First-principles data

Within HSE, Ga-vacancy-assisted migration of Ga-site Si in β-gallium oxide (C2/m) (2- charge state) (remark: r2SCAN's barrier changed by +0.40 eV from the smaller supercell to the larger, so it may not be converged in the cell's size) is found to have a migration barrier within the (1 0 0) plane of 3.23 eV and a highest transition-state energy among solute hops of 3.27 eV.
Within r²SCAN, the (001) face of tetragonal strontium zirconate (top layer ZrO2, then SrO, from the bulk band edges) is found to have an ionization energy of 5.5 eV.
Within r²SCAN, the (010) face of Rh2GeSb (Pmc21) (top layer Sb, then Rh) is found to have a vacuum work function of 4.8 eV.
A defect pair of the H interstitial and a F substitutional on O in zircon-type ZrSiO4 was studied in HSE, where its Eb for F_{O}¹⁺ + H_{i}¹⁺ ⇌ (F_{O}-H_{i})²⁺ (isolated defects minus complex) equals -0.23 eV, its Eb for F_{O}¹⁺ + H_{i}¹⁻ ⇌ (F_{O}-H_{i})⁰ (isolated defects minus complex) equals 1.29 eV and its Eb for F_{O}⁰ + H_{i}¹⁻ ⇌ (F_{O}-H_{i})¹⁻ (isolated defects minus complex) equals 1.07 eV.
A N self-interstitial in SrSi7N10 (Pc) was studied in r²SCAN with HSE06 band edges, where its E_ZPL (hole capture, initial charge -1) equals 2.85 eV, its reorganization energy for hole capture by the q = -1 defect equals 1.44 eV, its ⟨ħω⟩ (h⁺ capture, initial q = -1) equals 77 meV, its classical barrier height Eb for nonradiative h⁺ capture at q = -1 equals 0.35 eV, its luminescence band maximum for radiative capture of a hole by the defect with charge -1 equals 1.41 eV and its PL FWHM (300 K, hole capture, initial charge -1) equals 0.82 eV.
Within DD-RSH-CAM, a S antisite on the Se site in Cd2SeS (P-4m2) (remark: further charges may be stable) is found to have a charge-state transition level (2+/0) referenced to the VBM of 0.01 eV and a charge-state transition level (2+/0) under the CBM of 2.25 eV.
InGa3O6 (indium gallium oxide) (P-1) was studied in r²SCAN, where its theoretical direct gap Eg^dir equals 2.66 eV. As measured, In0.5Ga1.5O3 (alloy, monoclinic beta-Ga2O3 type (dominant), C2/m) has a band gap of 4.55 eV (film).
Within r²SCAN, the (110) face of Ti5Ge (titanium germanide) (Cmmm) (top layer a half layer of Ge, then Ti) is found to have a half the trace of the surface stress tensor (tensile positive) of 1.7 N/m.